Simulation summary

| crystal | symmetry | measured | theory | V/N [Å^3/atom] |
|---|---|---|---|---|
| InAgTe | Pnma | - | r2SCAN | 27.8 |
| Hf₃KN₄ | R-3m | - | r2SCAN | 13.3 |
| Ge₄Ir₆As₄S₉ | Cmc2₁ | - | r2SCAN | 17.3 |
| AuBaP | P6₃/mmc | - | r2SCAN+rVV10 | 25.4 |
| rubidium triborate (RbB₃O₅) | C2 | RbB3O5 (P212121): volume = 12.39 Å³/atom (diffraction) | r2SCAN | 11.8 |
| Ba₃AsN | P6₃/mmc | - | r2SCAN+rVV10 | 29.8 |
| HgMg₃ | P6₃/mmc | volume = 22.16 Å³/atom (diffraction) | r2SCAN+rVV10 | 21.4 |
| ReMoCsO₇ | R3 | - | r2SCAN | 19.6 |